rutile HfO2(001), film thickness 8.0 Å; GGA-PBEsol; ionisation energy 5.2 eV
AgCl, (001) film, about 11 Å thick; r2SCAN+D4; ionisation energy 5.7 eV
zinc-blende ZnS(110) (F-43m, cubic), film thickness 7.7 Å; HSE06@PBE; ionisation energy 6.9 eV; vs experiment: ionisation energy = 7.5 eV ((110) face, photoemission)
ZrTiO4(100) (Pmma, orthorhombic), film thickness 5.8 Å; GGA-PBE; ionisation energy 6.5 eV
Cs2ClI (R-3m), (10-10) surface, 10.1 Å film; PBE0@PBE; ionisation energy 5.9 eV
I-Cu2WS4, free-standing 2D crystal, N = 2 layers; PBE+D3(BJ); ionisation energy 5.7 eV
In3GaTe2Se2 (Cm), sheet, 2 layers; r2SCAN+D4 (remark: doubtful); ionisation energy 5.4 eV
wurtzite BN(11-20), film thickness 7.7 Å; r²SCAN; ionisation energy 6.9 eV